First-principles data

r2SCAN run on palladium chloride (PdCl4) (space group I4_1md) finished: volume = 22.9 Å³ per atom
WC run on Ca-Ag-Zn compound Ca3Ag2Zn (space group Cmmm) finished: volume = 23.9 Å³ per atom
HSE06 run on Hg3Mg3S5Te (space group P3m1) finished: volume = 25.7 Å³ per atom
PBEsol run on hafnium carbide (Hf3C) (space group Immm) finished: volume = 17.8 Å³ per atom
r2SCAN run on ordered In0.25Ga0.25Al0.5N (space group R-3m), 20 GPa finished: volume = 9.0 Å³ per atom
HSE06 run on copper niobium vanadium oxide (CuNbVO6) (space group P1) finished: volume = 14.3 Å³ per atom
r2SCAN+D3(BJ) run on niobium telluride (Nb2Te) (space group P4/nmm) finished: volume = 21.3 Å³ per atom
r2SCAN run on SrBrCl (space group F-43m) finished: volume = 31.2 Å³ per atom
PBEsol run on CuNb2S5O (space group P1) finished: volume = 20.6 Å³ per atom
MACE-MPA-0 (machine-learned potential) run on Nb2BC (space group Amm2) finished: volume = 11.1 Å³ per atom
r2SCAN+SOC run on In-Al compound InAl2 (space group R-3m) finished: volume = 23.1 Å³ per atom
HSE03 run on Ni-Co compound NiCo4 (space group I4/m) finished: volume = 11.5 Å³ per atom
PBEsol run on strontium tin telluride (SrSn2Te3) (space group P-3m1) finished: volume = 33.0 Å³ per atom
r2SCAN+SOC run on beryllium mercury zinc sulfide (Be3Hg2ZnS6) (space group P3m1) finished: volume = 18.6 Å³ per atom
LC-ωPBE run on ordered GaP0.8Sb0.2 (space group I-4m2) finished: volume = 20.9 Å³ per atom
r2SCAN-L run on WAlO4 (space group Cmmm), -1% biaxial strain in the (001) plane finished: volume = 9.9 Å³ per atom; vs observed: unstrained WAlO4 (C2/m): volume = 9.78 Å³/atom (diffraction)
r2SCAN run on calcium copper germanide (CaCuGe) (space group P6_3/mmc) (remark: doubtful: it relaxed to a cell whose proportions differ from the given one's by over 8%) finished: volume = 20.8 Å³ per atom; vs observed: CaCuGe (Pna21): volume = 19.46 Å³/atom (diffraction)
EAM (force field) run on Cu7Al (space group Fm-3m) finished: volume = 12.4 Å³ per atom
r2SCAN run on Ag2AuTlTiO4 (space group P-42m) finished: volume = 19.8 Å³ per atom
r2SCAN+D3(BJ) run on Mg2Al2S2Se3 (space group P-3m1), uniaxial strain ε = -4.5% along [1-100] finished: volume = 21.3 Å³ per atom
PBEsol+U run on copper cobalt sulfide (CuCoS2) (space group P2_1/m) finished: volume = 15.6 Å³ per atom
MS-B86bl run on titanium copper antimonide (TiCu2Sb) (space group P4/mmm) finished: volume = 15.3 Å³ per atom
rSCAN run on beryllium oxide (BeO) (space group P4_2/mnm) finished: volume = 7.1 Å³ per atom; vs observed: volume = 6.97 Å³/atom (diffraction)
r2SCAN run on Mg4Cd2TeSe5 (space group P1) finished: volume = 28.2 Å³ per atom